First-principles data

[PBEsol] orthorhombic I (space group Cmce): longitudinal acoustic velocity (vL) = 2.17 km/s, transverse elastic wave velocity = 1.31 km/s, θ_Debye = 104 K; vs measured: Debye temperature = 106 K (calorimetric, fitted to heat capacity curve)
[rVV10] θ-Fe4Al13: longitudinal acoustic velocity (vL) = 7.59 km/s, transverse elastic wave velocity = 4.44 km/s, θ_Debye = 600 K
[r2SCAN+D3] LaIn3 (space group Pm-3m): longitudinal acoustic velocity (vL) = 3.64 km/s, transverse elastic wave velocity = 2.05 km/s, θ_Debye = 227 K; vs measured: Debye temperature = 170 K (AuCu3 type, calorimetric, fit to heat capacity over 7-300 K)
[r²SCAN] RuIn3 (space group P42/mnm): longitudinal acoustic velocity (vL) = 4.49 km/s, transverse elastic wave velocity = 2.55 km/s, θ_Debye = 297 K; vs measured: Debye temperature = 258 K (single crystal, calorimetric, specific heat)
[vdW-DF2] hexagonal SmPd2Al3 (space group P6/mmm): longitudinal acoustic velocity (vL) = 4.96 km/s, transverse elastic wave velocity = 2.70 km/s, θ_Debye = 335 K
[vdW-DF2] orthorhombic LuCoC2 (space group Amm2): longitudinal acoustic velocity (vL) = 5.42 km/s, transverse elastic wave velocity = 3.04 km/s, θ_Debye = 432 K; vs measured: Debye temperature = 444 K (orthorhombic CeNiC2-type, calorimetric, low temperature specific heat)
[vdW-DF2] cubic SrF2 (space group Fm-3m): longitudinal acoustic velocity (vL) = 5.17 km/s, transverse elastic wave velocity = 2.78 km/s, θ_Debye = 358 K; vs measured: longitudinal speed of sound = 5.208 km/s (300 K, Hill average of single-crystal elastic constants), transverse speed of sound = 2.844 km/s (fluorite, 300 K, Hill average of single-crystal constants, ultrasonic pulse), Debye temperature = 378 K (cubic, single crystal)
[PBEsol] V (space group Im-3m): longitudinal acoustic velocity (vL) = 6.14 km/s, transverse elastic wave velocity = 2.35 km/s, θ_Debye = 328 K; vs measured: longitudinal speed of sound = 6 km/s (polycrystal, 293 K), transverse speed of sound = 2780 m/s (bcc), Debye temperature = 390 K (bcc, mean value)